Calculated properties

Calculations on cubic Ba2SbO6 (space group Fm-3m) with MACE-MPA-0 (machine-learned potential) yield a ΔE_f of -1.70 eV/atom.

Calculations on tetragonal LiNi2P2 (space group I4/mmm) with r²SCAN+rVV10 yield a calculated energy band gap of 0.00 eV.

Calculations on rhombohedral PbCdSe2 (space group R3m) with DFT-LDA (remark: without LO-TO splitting) yield a maximum zone-center phonon frequency (no LO-TO splitting) of 206 cm^-1.

With GGA-PBEsol, we obtain for monoclinic Li2SiSe3 (space group Cc) an isotropic shear modulus μ (Hill approximation) of 11.84 GPa, a VRH Young's modulus of 31.45 GPa, a Poisson's ratio ν_H in the Hill approximation of 0.328, a longitudinal wave velocity of the polycrystalline aggregate of 3.670 km/s and a v_t (polycrystal) of 1.855 km/s.

With r²SCAN, we obtain for monoclinic GeTiO4 (space group Cc) (under biaxial strain of -1% in the (100) plane) an energy relative to the unstrained structure of -0.123 meV per atom and an average in-plane stress (tensile positive) of -0.062 GPa.

With HSE, we obtain for monoclinic K2YScTe4 (space group P2/m) a ΔE_f of -1.54 eV/atom.

With DFT-LDA, we obtain for tetragonal BiSeO (space group I4/mmm) a bulk modulus K of 84 GPa.

With HSE, we obtain for monoclinic Cd3STeSe (space group Cm) (remark: doubtful: it includes the strain energy of another functional's geometry) an energy relative to the composition-weighted average of Cd3STe2 and Cd3SSe2 in their P3m1 forms of 4.371 meV per atom.

With HSE12s, we obtain for rhombohedral cesium hexafluoroosmate(V) (CsOsF6) (space group R-3m) (under +1.2% shear between [1-100] and [11-20]) a calculated energy band gap of 4.34 eV.

With HSE, we obtain for trigonal Ga2PN (space group P3m1) a density of states N(E) averaged over approximately E_F ± 0.2 eV of 0.041 states/eV per atom.

Calculations on trigonal Cd2MgS2Te (space group P3m1) with MS1 yield an electron band mass of 0.17 mₑ.

Calculations on orthorhombic Sc2Pd2AgAu (space group Amm2) with r²SCAN yield a unit-cell parameter a of 4.880 Å, a b-axis lattice constant of 4.880 Å, a lattice parameter c of 8.863 Å, a density ρ of 9.559 g cm⁻³ and an average nearest-neighbor distance of 2.798 Å.

With PBEsol0, we obtain for B3 zinc oxide (uniaxially strained by +2.4% along [001], zero transverse strain) (remark: without LO-TO splitting) a maximum zone-center phonon frequency (no LO-TO splitting) of 396 cm^-1. Measurements on unstrained ZnO (P63mc) find a highest zone-centre phonon of 551.7 cm⁻¹ (single crystal, 10 K, inelastic neutron scattering).

With HSE, we obtain for Zn3S2Se (space group P63mc) a calculated energy band gap of 2.77 eV.

Calculations on TiTaGe2As2 (space group P4mm) with r²SCAN yield a density of states N(E) averaged over approximately E_F ± 0.4 eV of 0.269 states/eV per atom and a highest zone-center phonon frequency of the computed cell of 303.3 cm^-1.

With GGA-PBEsol, we obtain for rhombohedral Sc2InAlN4 (space group R3m) (under biaxial strain of +1.5% in the (0001) plane) a volume per atom of 11.0 Å^3/atom.